DFT results

According to DFT-PBEsol, diamond cubic Si in Fd-3m has a Hill-averaged shear modulus GH of 61.22 GPa, a Hill-averaged Young's modulus of 150.8 GPa, an elastic stiffness constant C11 of 156.2 GPa, an elastic stiffness constant C12 of 62.36 GPa and an elastic stiffness constant C44 of 73.18 GPa. As measured, Si (Fd-3m) has a shear modulus of 66.5 GPa, a Young's modulus of 161 GPa (polycrystal), a C11 of 165.77 GPa (diamond, 298 K, p-type, 410 ohm cm, ultrasound), a C12 of 64 GPa (cubic, single crystal, 298 K, adiabatic) and a C44 of 79.5 GPa (single crystal).

At the PBE+D3(BJ) level, ZrSSe in P-3m1 (remark: doubtful: differences from other cells or methods may come from unequal k-meshes, smearings or other settings) shows a Hill-averaged shear modulus GH of 25.66 GPa, a Hill-averaged Young's modulus of 62.35 GPa, an elastic stiffness constant C11 of 113.9 GPa, an elastic stiffness constant C12 of 20.66 GPa, an elastic stiffness constant C13 of 10.71 GPa and an elastic stiffness constant C33 of 47.59 GPa.

According to SevenNet-0 (machine-learned potential), hexagonal VW2N3 in P-6m2, No. 187 has a Hill-averaged shear modulus GH of 91.63 GPa, a Hill-averaged Young's modulus of 251.2 GPa, an elastic stiffness constant C11 of 444.4 GPa, an elastic stiffness constant C12 of 264.0 GPa, an elastic stiffness constant C13 of 198.3 GPa and an elastic stiffness constant C33 of 755.6 GPa.

At the MACE-MPA-0 (machine-learned potential) level, hexagonal AuAg2In in P-6m2, No. 187 shows a Hill-averaged shear modulus GH of 17.09 GPa, a Hill-averaged Young's modulus of 47.56 GPa, an elastic stiffness constant C11 of 87.75 GPa, an elastic stiffness constant C12 of 65.82 GPa, an elastic stiffness constant C13 of 59.75 GPa and an elastic stiffness constant C33 of 115.8 GPa.

At the MACE-MPA-0 (machine-learned potential) level, MgCr2O4 in Fd-3m (remark: not the ground state) shows a Hill-averaged shear modulus GH of 60.36 GPa, a Hill-averaged Young's modulus of 161.0 GPa, an elastic stiffness constant C11 of 219.0 GPa, an elastic stiffness constant C12 of 132.4 GPa and an elastic stiffness constant C44 of 75.40 GPa.

At the MACE-MPA-0 (machine-learned potential) level, Ag2InGaO4 in P-6m2 shows a Hill-averaged shear modulus GH of 37.04 GPa, a Hill-averaged Young's modulus of 100.0 GPa, an elastic stiffness constant C11 of 153.7 GPa, an elastic stiffness constant C12 of 67.84 GPa, an elastic stiffness constant C13 of 70.36 GPa and an elastic stiffness constant C33 of 333.6 GPa.

At the DFT-PBE level, tetragonal Ge (germanium) in P43212, No. 96 shows a Hill-averaged shear modulus GH of 42.45 GPa, a Hill-averaged Young's modulus of 100.0 GPa, a relative energy ΔE vs. the lonsdaleite-type polymorph of 116.7 meV atom⁻¹, a Poisson's ratio from the Hill-averaged bulk and shear moduli of 0.178 and an empirical Vickers hardness estimate of 6.409 GPa. Experimentally, Ge (Fd-3m) has a shear modulus of 56.46 GPa, a Young's modulus of 131.6 GPa (isotropic aggregate from single-crystal elastic constants), a Poisson's ratio of 0.278 (close to -s12/s11, cube-axis value) and a microindentation hardness of 800 kgf/mm² (single crystal).

According to SevenNet-0 (machine-learned potential), orthorhombic Ni3Ag3Sn2 in Pmm2, No. 25 has a Hill-averaged shear modulus GH of 19.19 GPa and a Hill-averaged Young's modulus of 54.06 GPa.